When Li (metallic lithium) (space group Fm3̄m) is calculated with PBE, the density of states within about 0.2 eV of the Fermi level is 0.496 states/eV per atom, the mean Fermi velocity is 7.975 10⁵ m/s, the shear modulus (Hill average) is 5.62 GPa, the Young's modulus (Hill average) is 14.86 GPa, the elastic constant C11 is 16.39 GPa and the elastic constant C12 is 12.70 GPa. As measured, Li (Im-3m) has a Young's modulus of 10.7 GPa (298 K, Hill average of elastic constants measured by nanoindentation). As measured, Li (phase not stated) has a shear modulus of 4.2 GPa (83 K, low reliability).
When CoCuSbP (space group P3m1) (biaxially strained by -1% in the (112̄0) plane) is calculated with LDA, the volume is 14.9 Å³ per atom.
When Ga₂Sb₂S₃Te₃ (space group Cm) is calculated with PET-OMat-S+D3(BJ) (machine-learned potential), the lowest optical phonon at the zone centre (negative if imaginary) is 23.90 cm⁻¹.
When HfZr4N5 (space group I4/m) (+2.4% biaxial strain in the (100) plane) is calculated with MACE-MPA-0 (machine-learned potential), the volume is 12.5 Å³ per atom.
We ran vdW-DF-C09 on theophrastite (H₂NiO₂) (biaxially strained by +1.5% in the (0001) plane) and found that its largest spin moment on one atom is 1.583 μB, its energy relative to the unstrained cell is 2.505 meV/atom and its mean in-plane stress, positive in tension is 3.568 GPa. Measurements on unstrained H2NiO2 (beta, brucite type, P-3m1) find an ordered moment of 2 μB (powder, for Ni, neutron diffraction).
When trigonal platinum dibismuthide (space group P31m) is calculated with LDA, the formation energy is -0.23 eV per atom.
When Fe3Co2Pt7 (space group P-4m2) is calculated with EAM (force field), the shear modulus (Hill average) is 68.08 GPa, the Young's modulus (Hill average) is 186.7 GPa, the elastic constant C11 is 300.7 GPa, the elastic constant C12 is 215.5 GPa, the elastic constant C13 is 213.9 GPa and the elastic constant C33 is 290.0 GPa.
We ran PBEsol on LuLaSn₆ (space group P4/mmm) and found that its density of states within about 0.2 eV of the Fermi level is 0.548 states/eV per atom.
When Pd₃As (space group I4̄) (biaxially strained by +1% in the (001) plane) is calculated with r2SCAN, the density of states within about 0.4 eV of the Fermi level is 0.415 states/eV per atom, the energy relative to the unstrained cell is 1.022 meV/atom and the mean in-plane stress, positive in tension is 1.138 GPa.
We ran PBE on CrFeCuGa (space group P4mm) and found that its volume is 13.1 Å³ per atom.
When YOs₄Sb₁₂ (space group Im3̄) is calculated with PBE, the volume is 24.6 Å³ per atom.
When AgCuHgI₄ (space group P222) is calculated with PBE (remark: doubtful), the electron effective mass is 0.29 electron masses.
When Na₂SO (space group P31m) (biaxially strained by -2% in the (0001) plane) is calculated with PBE, the calculated smallest direct gap is 1.466 eV.
We ran revPBE on HfTiO4 (space group P-4m2) (on the lattice of HfZrO4) and found that its calculated band gap is 2.02 eV. Experiment gives HfTiO4 (orthorhombic, Pbcn) an optical gap of 3.42 eV (film, annealed, indirect allowed transition, XPS Hf:Ti 0.38:0.62, optical absorption).
When an atomically thin sheet of InSb (indium(III) antimonide) is calculated with PET-MAD-S 1.6 (machine-learned potential), the lowest optical phonon at the zone centre (negative if imaginary) is 26.88 cm⁻¹.
When CoAgSn2 (space group Pmn21) is calculated with PBEsol, the density of states within about 0.2 eV of the Fermi level is 0.440 states/eV per atom.
We ran r2SCAN on TiMn₂NbO₈ (space group Cmmm) (fixed TiV₂NbO₈ cell) and found that its magnetic moment is 0.58 μB per atom.
We ran optB88-vdW on HfTi₄Se₁₀ (space group P3̄m1) (uniaxial [11̄00] strain of +1.5%, laterally clamped) and found that its density of states within about 0.4 eV of the Fermi level is 0.283 states/eV per atom.
We ran r2SCAN on Ti (space group P6/mmm) and found that its density of states within about 0.2 eV of the Fermi level is 0.780 states/eV per atom and its mean Fermi velocity is 2.514 10⁵ m/s.
When 2H-silver indium oxide (space group P6₃/mmc) (biaxially strained by -3% in the (0001) plane) is calculated with PBE, the energy relative to the unstrained cell is 17.25 meV/atom and the mean in-plane stress, positive in tension is -6.068 GPa.
When NbC₂ (niobium dicarbide) (space group P6/mmm) (fixed NbB₂ cell) is calculated with revPBE, the density of states within about 0.2 eV of the Fermi level is 0.529 states/eV per atom and the mean Fermi velocity is 7.362 10⁵ m/s.
We ran TPSS on cubic SrTiO3 (space group Pm-3m) and found that its electron effective mass is 0.56 electron masses. Measurements on it find an electron mass of 1.5 mₑ (a cyclotron mass, at a low temperature, by quantum oscillations, on electron-doped single crystals).
We ran r2SCAN on Sn4SSe3 (space group P4/mmm) and found that its formation energy is -0.40 eV per atom.
We ran PBE on Ni21B6Sn2 (space group Fm-3m) and found that its formation energy is -0.28 eV per atom.
When Hg2Cd3S4Se (space group R3m) is calculated with PET-MAD-S 1.6 (machine-learned potential) (remark: without LO-TO splitting), the highest zone-center phonon is 291 cm⁻¹.
When Al₅P₃As₂ (space group R3m) is calculated with PET-OMat-S (machine-learned potential), the lowest optical phonon at the zone centre (negative if imaginary) is 55.60 cm⁻¹.
We ran PBE on Fe₂CoGa (space group P4/mmm) and found that its magnetic moment is 1.53 μB per atom. Experimentally, Fe2CoGa (L2_1, Fm-3m) has a saturation moment per atom of 1.27 μB.
We ran PBEsol on MgGeN₂ (magnesium germanium nitride) (space group P3m1) (remark: doubtful: the gap is so narrow that the bands may be inverted) and found that its electron effective mass is 0.11 electron masses.
When K₃P (potassium phosphide) (space group P6₃/mmc) is calculated with PBE, the calculated smallest direct gap is 0.309 eV.
When CaH₂ (calcium hydride) (space group Fm3̄m) (under 4.5 GPa) is calculated with vdW-DF-C09, the volume is 11.9 Å³ per atom. Measurements on CaH2 (Pnma) at ambient pressure find a volume of 11.98 Å³/atom (diffraction).
We ran PBEsol on InGa₅N₆ (space group Cm) (biaxially strained by +1% in the (001) plane) and found that its electron effective mass is 0.13 electron masses.
When KLaSn₂O₆ (space group P4/mmm) is calculated with MACE-MPA-0+D3(BJ) (machine-learned potential), the elastic constant C44 is 74.62 GPa, the Poisson's ratio (Hill average) is 0.271, the longitudinal speed of sound in a polycrystal is 6.599 km/s, the transverse speed of sound in a polycrystal is 3.700 km/s and the elastic Debye temperature is 514.1 K.